Calculated properties

When HfTe2 (P-3m1) is measured, a = 3.949, c = 6.651 Å (octahedral, metal-rich sample).
Task: estimate the r²SCAN+D3(BJ) result for 1T-HfTe2 [P-3m1].
Answer: mass density 7.821 g/cm3, nearest-neighbor distance averaged over all atoms 2.878 Å, a 3.967 Å, unit-cell parameter c 6.757 Å and average Te-site bond length (3 nearest neighbors) 2.878 Å

Q: What does DFT (PBEsol) give for WIr5Pd2 [Fmmm]?
A: The mass density is 19.73 g/cm3, the nearest-neighbor distance averaged over all atoms is 2.695 Å, the a is 5.457 Å, the cell parameter along the b axis is 7.625 Å, the unit-cell parameter c is 10.99 Å and the average Ir-site bond length (12 nearest neighbors) is 2.721 Å.

Q: What does DFT (r2SCAN) give for tetragonal Ca2Nb2Ni11Pd [I4/mmm]?
A: The mass density is 8.006 g/cm3, the nearest-neighbor distance averaged over all atoms is 2.569 Å, the a is 5.338 Å, the unit-cell parameter c is 14.82 Å and the average Nb-site bond length (12 nearest neighbors) is 2.597 Å.

Task: estimate the DFT (PBEsol) result for orthorhombic CoCuPtTi [Pmmm].
Answer: mass density 11.95 g/cm3, nearest-neighbor distance averaged over all atoms 2.554 Å, a 3.507 Å, cell parameter along the b axis 3.714 Å, unit-cell parameter c 3.898 Å and average Pt-site bond length (12 nearest neighbors) 2.623 Å

Task: estimate the DFT (PBEsol) result for rhombohedral Pb3S4SeZn2 [R3m].
Answer: mass density 7.219 g/cm3, nearest-neighbor distance averaged over all atoms 2.703 Å, a 3.915 Å, unit-cell parameter c 49.90 Å and average Zn-site bond length (6 nearest neighbors) 2.643 Å

Task: estimate the DFT (PBEsol) result for trigonal CoCu2In3 [P-3m1].
Answer: mass density 9.375 g/cm3, nearest-neighbor distance averaged over all atoms 2.688 Å, a 4.441 Å, unit-cell parameter c 5.503 Å and average Cu-site bond length (14 nearest neighbors) 2.922 Å

Task: estimate the DFT (PBEsol) result for Y2ZnMnO6 [C2/m] (spins alternating (001) planes).
Answer: mass density 5.997 g/cm3 and nearest-neighbor distance averaged over all atoms 1.964 Å

Task: estimate the hybrid DFT (HSE06) result for CaAg2S2 [I41/amd].
Answer: mass density 4.826 g/cm3, nearest-neighbor distance averaged over all atoms 2.484 Å, a 5.914 Å, unit-cell parameter c 12.59 Å and average Ca-site bond length (6 nearest neighbors) 2.927 Å

Measurements on Ga (orthorhombic, Cmce) find a density of 5.93 g/cm³ (298 K).
Q: What does DFT (r2SCAN) give for rhombohedral elemental gallium (Ga) [R-3m]?
A: The mass density is 5.334 g/cm3, the nearest-neighbor distance averaged over all atoms is 2.520 Å, the a is 7.004 Å, the unit-cell parameter c is 18.39 Å and the average distance from the Ga site to the atoms in its nearest-neighbour shell is 2.631 Å.

In the lab, unstrained MnSi (P213) shows a density of 5.9 g/cm³ (288 K).
Q: What does DFT (PBEsol) give for B20 manganese silicide (+0.5% strain applied along the [001] axis)?
A: The mass density is 6.102 g/cm3, the nearest-neighbor distance averaged over all atoms is 2.269 Å, the shortest Mn–neighbor distance in the first coordination shell is 2.269 Å, the longest Mn bond length in the first coordination shell is 2.760 Å and the ⟨ε_⊥⟩ is -0.113 %.

Task: estimate the DFT (r2SCAN) result for tetragonal B5Bi2PSb2 [I-4m2].
Answer: mass density 7.024 g/cm3, nearest-neighbor distance averaged over all atoms 2.230 Å, a 3.672 Å, unit-cell parameter c 26.18 Å and average Bi-site bond length (4 nearest neighbors) 2.325 Å

Task: estimate the DFT (PBEsol) result for orthorhombic AgAl5Co2Ni2 [Amm2].
Answer: mass density 6.422 g/cm3, nearest-neighbor distance averaged over all atoms 2.465 Å, a 2.900 Å, cell parameter along the b axis 4.134 Å, unit-cell parameter c 20.62 Å and average Ag-site bond length (14 nearest neighbors) 2.743 Å

Task: estimate the DFT (r2SCAN) result for cubic CdPb3Te4 [P-43m].
Answer: mass density 5.762 g/cm3, nearest-neighbor distance averaged over all atoms 2.976 Å, a 7.105 Å and average Cd-site bond length (4 nearest neighbors) 2.871 Å

Experiment gives Ta (Pm-3n) a = 5.281 Å (A15 (beta-W type), 85 K, powder X-ray diffraction). Experiment gives Ta (Im-3m) a density of 16.6 g/cm³ (bulk).
Q: What does DFT (PBEsol) give for cubic elemental tantalum (Ta) [Pm-3n]?
A: The mass density is 16.54 g/cm3, the nearest-neighbor distance averaged over all atoms is 2.707 Å, the a is 5.258 Å and the average distance from the Ta site to the atoms in its nearest-neighbour shell is 3.029 Å.

Task: estimate the DFT (r2SCAN) result for Si3NbHf2N6 [P3m1].
Answer: mass density 8.915 g/cm3, nearest-neighbor distance averaged over all atoms 2.014 Å, a 2.853 Å, unit-cell parameter c 16.34 Å and average Si-site bond length (6 nearest neighbors) 1.952 Å

Q: What does DFT (r2SCAN) give for cubic F6SrV [Fm-3m]?
A: The mass density is 2.715 g/cm3, the nearest-neighbor distance averaged over all atoms is 1.918 Å, the a is 8.517 Å and the average V-site bond length (6 nearest neighbors) is 1.848 Å.